barium palladium oxide (BaPdO2) (No. 123) by PBEsol => cell parameter a 4.080 Å, unit cell dimension c 3.773 Å, crystal density 7.291 g cm⁻³, ⟨dNN⟩ 2.224 Å
RuCrCN (P63mc) by r2SCAN => cell parameter a 2.800 Å, unit cell dimension c 10.81 Å, crystal density 8.101 g cm⁻³, ⟨dNN⟩ 1.989 Å
Hg4S2SeTe (P3m1), P3m1 order with 40% unlike pairs by PBEsol => cell parameter a 4.313 Å, unit cell dimension c 14.19 Å, crystal density 7.797 g cm⁻³, ⟨dNN⟩ 2.598 Å
GeV4O7 (No. 173) by PBE+U => cell parameter a 7.936 Å, unit cell dimension c 5.076 Å
InScAsCl (No. 160), at 8 GPa by rev-vdW-DF2 => cell parameter a 3.682 Å, unit cell dimension c 23.92 Å, crystal density 4.792 g cm⁻³, ⟨dNN⟩ 2.528 Å, shortest As–X distance (X in the first shell) 2.547 Å, longest As bond length in the first coordination shell 2.547 Å
intermetallic Pt2Al3 (No. 164) by r2SCAN => cell parameter a 4.206 Å, unit cell dimension c 5.194 Å, crystal density 9.829 g cm⁻³, ⟨dNN⟩ 2.513 Å [observed: a = 4.207, c = 5.173 Å (Ni2Al3 type, powder XRD with LaB6 standard); Pt2Al3 (phase not stated): density = 9.862 g/cm³ (phase stable below 1794 K, X-ray)]
C40 VSi2 by PBEsol => cell parameter a 4.526 Å, unit cell dimension c 6.319 Å, crystal density 4.760 g cm⁻³, ⟨dNN⟩ 2.472 Å, shortest V–X distance (X in the first shell) 2.486 Å, longest V bond length in the first coordination shell 2.640 Å [observed: a = 4.562, c = 6.359 Å (hexagonal, CrSi2 type), density = 4.63 g/cm³ (C40)]
Ga4AsSb3 (Cm), at 1.5 GPa by r2SCAN => cell parameter a 13.99 Å, unit-cell edge length b 4.228 Å, unit cell dimension c 7.310 Å, crystal density 5.612 g cm⁻³, ⟨dNN⟩ 2.537 Å, shortest As–X distance (X in the first shell) 2.448 Å